[MACE-MPA-0 (machine-learned potential)] MnCr3Si4 [R3], under biaxial strain of -0.8% in the (0001) plane: energy relative to the unstrained cell = 1.775 meV/atom, mean in-plane stress, positive in tension = -2.896 GPa
[DFT (PBE)] tetragonal zinc phosphide: volume = 18.8 Å³ per atom; vs observed: volume = 18.59 Å³/atom (diffraction)
[DFT (PBE)] GeZrO3 [Pm-3m]: computed smallest direct gap = 1.836 eV
[PET-OMAD-S (machine-learned potential)] Ga2InP3 [P3m1], under biaxial strain of -1.2% in the (11-20) plane (remark: without LO-TO splitting): highest zone-center phonon = 371 cm⁻¹
[DFT-LDA] VNb2Ti2N5 [R3m], under biaxial strain of +1.5% in the (0001) plane: lattice constant a = 3.022 Å, lattice constant c = 36.38 Å, density = 6.970 g/cm³, mean distance to the nearest neighbour = 2.106 Å, shortest distance from V to its first shell of neighbours = 2.064 Å, longest distance from V to its first shell of neighbours = 2.085 Å
[DFT (PBEsol)] Zn2MgTe3 [Imm2], under biaxial strain of +1% in the (001) plane: hole mass (harmonic mean over directions) = 0.246 m_e, energy relative to the unstrained cell = 0.962 meV/atom, mean in-plane stress, positive in tension = 0.515 GPa
[PET-MAD-S 1.6 (machine-learned potential)] HfSiC2 [Cm], under biaxial strain of -2% in the (001) plane: energy relative to the unstrained cell = 13.65 meV/atom, mean in-plane stress, positive in tension = -9.443 GPa
[r2SCAN meta-GGA] ErZnKH6 [P3m1] (remark: not the ground state): formation energy = -0.27 eV per atom
[DFT (PBE)] Cu2Ag2OS [Cmm2]: longest distance from S to its first shell of neighbours = 2.358 Å
[DFT (PBEsol)] ordered Si0.5Ge0.5 [Pm], -1% strain applied along the [001] axis (remark: without LO-TO splitting): highest zone-center phonon = 477 cm⁻¹; vs observed: Si0.5Ge0.5 (diamond-type random alloy, Fd-3m): highest zone-centre phonon = 490 cm⁻¹ (film, 300 K, Raman scattering)
[DFT (PBEsol)] MgZn4O5 [R-3m], -1.5% biaxial strain in the (0001) plane, other dimensions held: energy relative to the unstrained cell = 6.392 meV/atom, mean in-plane stress, positive in tension = -6.841 GPa
[r2SCAN meta-GGA] ZrHfSr2O6 [Pmm2] (remark: doubtful): electron effective mass = 0.52 electron masses